Calculated properties

Calculations on GaAl3N4 (gallium aluminum nitride) in P-4m2, No. 115 (-3.6% (110) biaxial strain, out-of-plane dimension fixed) with CHGNet 0.3.0 (machine-learned potential) (remark: without LO-TO splitting) yield an ω_max(Γ) of 786 cm^-1.
Calculations on L12 TaIr3 in Pm-3m, No. 221 (+2.25% (001) biaxial strain, out-of-plane dimension fixed) with vdW-DF-C09 (remark: without LO-TO splitting) yield an ω_max(Γ) of 160 cm^-1.
With SevenNet-l3i5 (machine-learned potential), we obtain for BaAlPO3F2 in P-62c, No. 190 (remark: doubtful: it relaxed to a cell whose proportions differ from the given one's by over 8%; without LO-TO splitting) an ω_max(Γ) of 789 cm^-1.
With CHGNet 0.3.0 (machine-learned potential), we obtain for AlBN2 in P3m1, No. 156 (remark: without LO-TO splitting) an ω_max(Γ) of 964 cm^-1.
With GGA-PBEsol, we obtain for vacancy-ordered double perovskite cesium hexachlorotellurate (+2% (001) biaxial strain, out-of-plane dimension fixed) (remark: without LO-TO splitting) an ω_max(Γ) of 276 cm^-1. Experimentally, unstrained Cs2TeCl6 (Fm-3m) has a highest zone-centre phonon of 286 cm⁻¹ (powder, Raman).
Calculations on In2GaP3 in Imm2 (-2.4% uniaxial strain along [001]) with LDA (remark: without LO-TO splitting) yield an ω_max(Γ) of 374 cm^-1.
With r²SCAN+D3(BJ), we obtain for α-beryllium chloride in Ibam, No. 72 (+2% (100) biaxial strain, out-of-plane dimension fixed) (remark: without LO-TO splitting) an ω_max(Γ) of 682 cm^-1.
With PET-OMat-S+D3(BJ) (machine-learned potential), we obtain for HfZrSe4 in C2/m (+4.5% shear strain between [010] and [001]) (remark: without LO-TO splitting) an ω_max(Γ) of 245 cm^-1.
Calculations on NaAuTe (sodium gold telluride) in P63/mmc, No. 194 with PBE+D3(BJ) (remark: without LO-TO splitting) yield an ω_max(Γ) of 157 cm^-1.
With LDA, we obtain for SnSiO4 in Cmmm, No. 65 (remark: without LO-TO splitting) an ω_max(Γ) of 847 cm^-1.
With Stillinger-Weber (force field), we obtain for Hg4Zn4S5Se3 in Cm, No. 8 (remark: without LO-TO splitting) an ω_max(Γ) of 428 cm^-1.
With MACE-MPA-0 (machine-learned potential), we obtain for TaNb7N8 (tantalum niobium nitride) in Fmm2, No. 42 (remark: without LO-TO splitting) an ω_max(Γ) of 597 cm^-1.
Calculations on Cd2SSe in R3m, No. 160 (biaxially strained by +1% in the (0001) plane) with PBE+D3 (remark: without LO-TO splitting) yield an ω_max(Γ) of 256 cm^-1.
Calculations on Al2CTe in R3m, No. 160 with GGA-PBEsol (remark: without LO-TO splitting) yield an ω_max(Γ) of 685 cm^-1.
With r²SCAN, we obtain for hexagonal close-packed iridium (at p = 5 GPa) (remark: without LO-TO splitting) an ω_max(Γ) of 207 cm^-1.
Calculations on AlOCl in Pmmn (+1% uniaxial strain along [100]) with r²SCAN+rVV10 (remark: without LO-TO splitting) yield an ω_max(Γ) of 830 cm^-1.